Calculated properties

LiCaAlF6 (P312)
functional: r²SCANh
computed band gap: 9.91 eV
expt.: LiCaAlF6 (Li2ZrF6 type, P-31c): band gap 12.65 eV

KAu (P63/mmc)
functional: r2SCAN
computed band gap: 2.21 eV

orthorhombic CsAlI4 (cesium aluminum iodide) (Pnma)
functional: HSEsol
computed band gap: 4.25 eV

triclinic Hf3As6O19F4 (P1)
functional: r²SCAN+rVV10
computed band gap: 4.96 eV

Rb2GeSe3 (C2/m)
functional: HSEsol
computed band gap: 2.45 eV

monoclinic Ni2F5 (nickel fluoride) (C2/c)
functional: r²SCAN+U
computed band gap: 0.47 eV

tetragonal LaRuSi (lanthanum ruthenium silicide) (P4/nmm)
functional: r²SCAN+rVV10
computed band gap: 0.00 eV

orthorhombic C3S2Cl4 (Cmcm)
functional: r²SCAN+rVV10
computed band gap: 1.61 eV

tetragonal BaHfN2 (barium hafnium nitride) (P4/nmm)
functional: HSE06
computed band gap: 2.28 eV
expt.: band gap 2.17 eV (polycrystal, optical absorption edge)

tetragonal Rb2Sr(O2)2 (I-42d), start: r²SCAN
functional: GW (G₀W₀@r²SCAN)
computed band gap: 5.27 eV

triclinic Se6Br3Cl (P1)
functional: HSE06
computed band gap: 1.61 eV

cubic CmFe4P12 (Im-3)
functional: HSE06
computed band gap: 0.00 eV

orthorhombic Ba4Zr5O14 (barium zirconium oxide) (Cmmm)
functional: HSE06
computed band gap: 4.49 eV

orthorhombic LaTl2 intermetallic (Imma)
functional: r2SCAN
computed band gap: 0.00 eV

FeI2F (P42/mmc)
functional: r²SCAN+rVV10
computed band gap: 0.15 eV

trigonal CsNO2 (P3121)
functional: HSE06
computed band gap: 4.29 eV